First-principles data

formula & symmetry & system & theory & remark & average volume per atom [Å³/atom] & measured \\
\hline
NiZnTe3O8 & C2 & - & PBE+U & - & 15.1 & - \\
Chevrel-phase Mo6InSe8 & R-3 & under biaxial strain of +2% in the (0001) plane & PET-OMat-S (machine-learned potential) & - & 22.2 & - \\
AsSbSeTe2 & Imm2 & - & GGA-PBE & - & 28.4 & - \\
Ba2TiSnO6 & P4/mmm & -1% uniaxial strain along [001] & r²SCAN & - & 13.4 & - \\
Cd2SeTe & R-3m & - & PET-OMat-S (machine-learned potential) & - & 26.3 & - \\
β-Ge3N4 & - & - & GGA-PBE & - & 12.7 & - \\
LiVTaO4 & P4322 & - & PBE+U & - & 11.8 & - \\
Cu4Zn4AsP3 & P-43m & -3% biaxial strain in the (001) plane & PET-OMAD-S (machine-learned potential) & - & 14.8 & - \\
TaTe2 & R-3m & - & vdW-DF2 & - & 31.6 & TaTe2 (C2/m): volume = 26.32 Å³/atom (diffraction) \\
YbMg2Sb2 & P-3m1 & under biaxial strain of +1.5% in the (0001) plane & PET-OMat-S (machine-learned potential) & doubtful: it relaxed to a cell whose proportions differ from the given one's by over 8% & 27.4 & unstrained YbMg2Sb2 (P-3m1): volume = 28.24 Å³/atom (diffraction) \\
SiSn & C2/c & - & r²SCAN & - & 26.8 & - \\
Cr3Pt9Ga4 & P4/mmm & - & GGA-PBE & - & 15.0 & - \\